r2SCAN+rVV10 gives the titanium tin zirconium sulfide Ti$_2$SnZrS$_8$ (No. 156) an electron effective mass m* of 0.91 m_e. r2SCAN meta-GGA predicts that CaRb$_2$Br$_2$I$_2$ (No. 139) has a formation energy from the elements of -2.11 eV atom⁻¹. DFT (PBEsol) gives rocksalt cadmium(II) oxide (-4.5% uniaxial strain along [001]) an average volume per atom of 12.8 Å³ per atom. Measurements on unstrained CdO (Fm-3m) find a volume of 12.95 Å³/atom (diffraction). DFT-LDA predicts that tungsten thiotetrabromide (WSBr$_4$) (No. 2) (at 2 GPa) (remark: doubtful) has a hole effective mass (harmonic mean over directions) of 1.347 m_e. DFT (PBEsol) gives CdGa2SiO6 (P-6m2) an electronic density of states near the Fermi level (within about 0.2 eV) of 0.065 states/eV per atom. r2SCAN+rVV10 predicts that ordered Sb$_2$S$_{0.5}$Se$_{0.5}$Te$_2$ (No. 160) has a formation energy from the elements of -0.18 eV atom⁻¹. revM06 gives ordered Mg$_{0.4}$Hg$_{0.6}$Se (No. 119) a theoretical energy band gap of 2.55 eV. HSEsol predicts that Ga$_2$AlIn$_3$P$_3$Sb$_3$ (No. 157) (P31m order with 33% unlike pairs) has a theoretical energy band gap of 0.54 eV. PET-MAD-S 1.6+D3(BJ) (machine-learned potential) gives AuBiTe (C2/c) (+2.4% biaxial strain in the (001) plane) (remark: doubtful: it relaxed to a cell whose proportions differ from the given one's by over 8%) an E$_{strain}$ of 6.912 meV/atom and a mean in-plane normal stress in the tension-positive convention of 1.553 GPa. PET-OMAD-S (machine-learned potential) gives ordered Hg$_{0.25}$Zn$_{0.75}$S (No. 215) (P-43m order) an average volume per atom of 20.6 Å³ per atom. PBEsol+SOC gives orthorhombic tungsten diphosphide (+6.75% shear strain between [001] and [100]) an electronic density of states near the Fermi level (within about 0.2 eV) of 0.184 states/eV per atom. DFT (PBEsol) predicts that the lead molybdenum fluoride PbMoF$_6$ (No. 166) has an electronic density of states near the Fermi level (within about 0.2 eV) of 0.897 states/eV per atom, a spin polarization around the Fermi energy of 100 % and a maximum local spin moment of 1.673 Bohr magnetons. rev-vdW-DF2 gives tellurium trioxide (TeO$_3$) (No. 114) (at 2 GPa) an average volume per atom of 12.1 Å³ per atom. When TeO3 (R-3c) at ambient pressure is measured, the volume is 11.27 Å³/atom (diffraction). vdW-DF-cx gives the rubidium mercury phosphide Rb$_4$HgP$_2$ (No. 166) a hole effective mass (harmonic mean over directions) of 1.588 m_e, a VRH shear modulus G of 7.17 GPa, a modulus of elasticity (Hill average) of 19.26 GPa, a second-order elastic constant C$_{11}$ of 32.96 GPa and a second-order elastic constant C$_{12}$ of 17.44 GPa. DFT-LDA gives Ca$_2$N$_2$S (No. 15) (at 2 GPa) an electronic density of states near the Fermi level (within about 0.2 eV) of 0.512 states/eV per atom. HSE06 hybrid DFT predicts that ordered Cd$_{0.6}$Hg$_{0.4}$Se$_{0.8}$Te$_{0.2}$ (No. 160) (remark: doubtful: the gap is so narrow that the bands may be inverted) has an electron effective mass m* of 0.04 m_e. rev-vdW-DF2 gives the zirconium chromium nickel telluride ZrCrNi$_4$Te$_6$ (No. 6) an electronic density of states near the Fermi level (within about 0.4 eV) of 0.757 states/eV per atom, a spin polarization around the Fermi energy of 9.56 % and a maximum local spin moment of 1.976 Bohr magnetons. TM gives CH7N3O3 (P21/c) an electron effective mass m* of 7.79 m_e. MS-PBEl predicts that Ca2RuO4 (Cmce) has a total magnetic moment per atom of 0.29 μB per atom. MACE-MPA-0 (machine-learned potential) predicts that the hafnium cobalt selenide Hf$_6$CoSe$_2$ (No. 189) has a K$_0$ of 139 GPa. PET-OMat-S+D3(BJ) (machine-learned potential) predicts that the strontium platinum bromide SrPtBr$_6$ (No. 166) has a second-order elastic constant C$_{11}$ of 9.41 GPa, a second-order elastic constant C$_{12}$ of 8.79 GPa, a second-order elastic constant C$_{13}$ of 16.57 GPa, a second-order elastic constant C$_{33}$ of 51.97 GPa and a second-order elastic constant C$_{44}$ of 18.61 GPa. optB86b-vdW gives Au$_5$FCl$_4$ (No. 139) (remark: doubtful: it includes the strain energy of another functional's geometry) a formation energy from the elements of 0.00 eV atom⁻¹. HSE06 hybrid DFT predicts that CdLi$_2$SiSe$_3$Te (No. 8) has a formation energy from the elements of -0.86 eV atom⁻¹. OFR2 gives the molybdenum niobium aluminum carbide MoNb$_2$AlC$_3$ (No. 160) (remark: doubtful: it includes the strain energy of another functional's geometry) a formation energy from the elements of -0.27 eV atom⁻¹.